Simulation summary

Ga3Mg2Ag2NaS8(021) (P2)
functional: r2SCAN meta-GGA
surface energy σ: 0.5 J m-2

Nb5Cu4Rb11Te20 (P1)
functional: r2SCAN+rVV10
proportion of the equilibrium particle surface occupied by the dominant facet type: 39 %
particle flatness (Wulff model): 1.09

ScVO4 (P-1)
functional: r2SCAN meta-GGA
K_0: 87 GPa
experiment: ScVO4 (zircon, I41/amd): bulk modulus = 178 GPa (300 K, high-pressure powder XRD)

PdHf5Ge2 (Cmcm)
functional: r2SCAN meta-GGA
calculated electronic band gap: 0.0 eV

Mg7CuCa24O32 (Fmmm)
functional: PBE0
enthalpy of formation: -2.8 eV/atom

CuNi3 (I4/mmm)
functional: r2SCAN meta-GGA
calculated electronic band gap: 0.0 eV

LaB2C2 (P4/mbm)
functional: r2SCAN+rVV10
enthalpy of formation: -0.5 eV/atom

FeCo4Al3 (P4/mmm)
functional: r2SCAN meta-GGA
V/N: 11 Å³ per atom